## InFeNiO4 in R3m
MACE-MPA-0 (machine-learned potential) results
lowest optical phonon at the zone centre (negative if imaginary): 92.54 cm⁻¹

## HfGeO4 (hafnium germanate) in P-421m
PBE results
lowest optical phonon at the zone centre (negative if imaginary): 94.86 cm⁻¹
mean electronic relative permittivity: 4.731
long-wavelength refractive index (mean over directions): 2.175
birefringence (extraordinary less ordinary index): 0.123

## wurtzite aluminum nitride, +0.8% uniaxial deformation along [0001]
LDA results
lowest optical phonon at the zone centre (negative if imaginary): 236.9 cm⁻¹

## lonsdaleite germanium
PET-OMAD-S (machine-learned potential) results
lowest optical phonon at the zone centre (negative if imaginary): 60.51 cm⁻¹

## Hg2STe in P3m1, on the lattice of Cd2STe
PET-OMat-S (machine-learned potential) results
lowest optical phonon at the zone centre (negative if imaginary): 17.00 cm⁻¹

## L10 NiFe, at 5 gigapascals
EAM (force field) results
lowest optical phonon at the zone centre (negative if imaginary): 394.5 cm⁻¹

## KNbSe3 in R3m
PBE results
lowest optical phonon at the zone centre (negative if imaginary): 39.75 cm⁻¹

## α′-Ag3In in Pm-3m
MACE-MPA-0 (machine-learned potential) results
lowest optical phonon at the zone centre (negative if imaginary): 81.97 cm⁻¹

## Cd2AsCl in P3m1, under biaxial strain of +2.4% in the (0001) plane, other dimensions fixed
PBE results
lowest optical phonon at the zone centre (negative if imaginary): 21.76 cm⁻¹

## Be3CoO4 in I-42m
r2SCAN+rVV10 results
lowest optical phonon at the zone centre (negative if imaginary): 258.1 cm⁻¹

## Cd2GaTaP4 in Pmm2
PET-OMat-S (machine-learned potential) results
lowest optical phonon at the zone centre (negative if imaginary): 40.27 cm⁻¹

## Y4Bi3Sb in Pm-3m, sheared by +3% between the [110] and [001] axes
MACE-MPA-0 (machine-learned potential) results
lowest optical phonon at the zone centre (negative if imaginary): 44.66 cm⁻¹

## rutile tin dioxide in P42/mnm
r2SCAN+D3(BJ)-ATM results
lowest optical phonon at the zone centre (negative if imaginary): 114.1 cm⁻¹

## rock-salt PbTe in Fm-3m, +1% biaxial strain in the (001) plane
PBEsol results
lowest optical phonon at the zone centre (negative if imaginary): 30.41 cm⁻¹

## ordered Hg0.5Mg0.5S in P3m1
PBE results
lowest optical phonon at the zone centre (negative if imaginary): 48.01 cm⁻¹

## cubic perovskite potassium magnesium fluoride, biaxial ε∥ = +3.6%, (001) plane
PBE results
lowest optical phonon at the zone centre (negative if imaginary): 120.3 cm⁻¹
mean electronic relative permittivity: 2.029
long-wavelength refractive index (mean over directions): 1.425
birefringence (extraordinary less ordinary index): -0.006
observed: unstrained KMgF3 (Pm-3m): refractive index = 1.404 (powder, at 589 nm, grain immersion); unstrained KMgF3 (cubic perovskite, Pm-3m): electronic permittivity = 2.04